Calculated properties

| Compound | Symmetry | System | Method | Remark | Result | experiment |
|---|---|---|---|---|---|---|
| Sr₂ZnTeO₆ | Fm3̄m | - | PBEsol+U | - | incompressibility 140 GPa | - |
| ZrSnSe₄ | P2/m | - | optB88-vdW | - | average DOS within approximately ±0.2 eV of the Fermi level 0.242 states/eV per atom | - |
| Zr2CS MAX phase | P63/mmc | (11-20) surface, 6.8 Å film | revPBE | - | workfunction 2.9 eV | - |
| Nb₂O₃Se | P3m1 | under -3% of biaxial strain in the (0001) plane (on the ordered crystal's own axes) | PBE+D3(BJ) | doubtful | average DOS within approximately ±0.4 eV of the Fermi level 0.774 states/eV per atom | - |
| MoSSe | P6̄m2 | Al_Mo defect (next to 6 S), 1 in 8 | PBE+D3(BJ) | - | unit-cell edge length a 3.251 Å; c 12.19 Å; average bond length at the dopant site (6 nearest neighbors) 2.417 Å; change in average atomic volume 0.841 % | - |
| beta-magnesium chloride | P3̄m1 | 2D slab, 2 layers | HSE06@PBE | - | electron affinity (EA) 1.9 eV | - |
| ScNi₂Si₂ (100) surface | I4/mmm | 7.6 Å film | DFT (PBE) | - | average DOS within approximately ±0.2 eV of the Fermi level 0.720 states/eV per atom | - |
| AuCuSn₈ | C222 | Mn_Cu defect, 1 in 4 | DFT (PBE) | - | average DOS within approximately ±0.4 eV of the Fermi level 0.453 states/eV per atom; spin polarization P close to the Fermi level -6.87 %; total spin magnetic moment of the cell 2.363 Bohr magnetons; largest atomic spin magnetic moment 2.581 Bohr magnetons | - |
| Li₄Ag₄S₃O | Imm2 | - | revPBE+D3(BJ) | doubtful: it includes the strain energy of another functional's geometry | ΔH_mix relative to LiAgO (I4/mmm) and LiAgS (I4/mmm) 35.17 meV per atom | - |
| Mg₆SiSnGe | Imm2 | - | DFT (PBE) | doubtful: it includes the strain energy of another functional's geometry | ΔEf -0.2 eV/atom | - |
| GaAl₄Sb₅ | Imm2 | - | vdW-DF2 | - | calculated E_gap 1.0 eV | Al0.8Ga0.2Sb (alloy, F-43m): band gap 1.49 eV (300 K, cast ingot, p-type 8.6e17 to 2.8e18 cm-3, optical) |
| Pt₂SSe₂Te | P3m1 | - | r²SCAN+rVV10 | - | average DOS within approximately ±0.4 eV of the Fermi level 0.258 states/eV per atom | - |
| RhCo2Pt3 | P4/mmm | (101) surface, 5.3 Å film | DFT (PBE) | - | net magnetic moment μ 0.9 μB per atom | - |
| SnSSe | P21/m | sheet, 2 layers | DFT (LDA) | - | electron affinity (EA) 5.6 eV | - |
| stishovite (silica) | - | - | HSE06@PBE | - | calculated direct band gap 7.158 eV | optical gap 8.75 eV (single crystal, 290 K, optical absorption threshold) |
| RbMg2AsSe | I-4m2 | neutral Rb interstitial, under -1% of biaxial strain in the (001) plane (on the ordered crystal's own axes), 25-atom cell | hybrid DFT (HSE06) | doubtful | total spin magnetic moment of the cell 0.000 Bohr magnetons; largest atomic spin magnetic moment 0.000 Bohr magnetons | - |
| wurtzite aluminum nitride (112̄0) surface | - | 4.7 Å film | vdW-DF-cx | - | IP 5.4 eV | AlN (P63mc): ionisation energy 9.5 eV (air-exposed epitaxial film, unchanged after sputter and anneal, synchrotron ARUPS) |
| boron nitride | #216 | zinc-on-boron substitution, 6.25% Zn | PBE+D3 | doubtful: the moment doesn't fit the electron count, so bands are partly filled on this k-mesh | total spin magnetic moment of the cell 0.552 Bohr magnetons; largest atomic spin magnetic moment 0.066 Bohr magnetons | - |
| W₄Mo₃ (110) surface | I4/mmm | 6.7 Å film | DFT (PBEsol) | - | surface energy γ 3.5 J/m² | - |
| PZT 50/50 | Pmm2 | F_O defect (next to 2 Ti), 1 in 24 | DFT (r2SCAN) | - | largest atomic spin magnetic moment 0.211 Bohr magnetons | - |
| In5GaN6 | Cm | - | DFT (PBE) | - | V/N 15 Å³ per atom | - |
| Ru2Pt | Immm | (001) surface, 12.2 Å film | DFT (PBEsol) | - | surface energy γ 3.6 J/m² | - |
| Hf₂W₂C₃ | R3̄m | Cl_C defect (next to 3 Hf and 3 W), 1 in 12 | MACE-MPA-0 (machine-learned potential) | - | ΔE_sub 2.4 eV | - |
| tetragonal germanium dioxide (110) surface | - | 12.5 Å film | r²SCAN+D3(BJ)-ATM | - | calculated E_gap 2.3 eV | bulk GeO2 (rutile, P42/mnm): band gap 4.68 eV |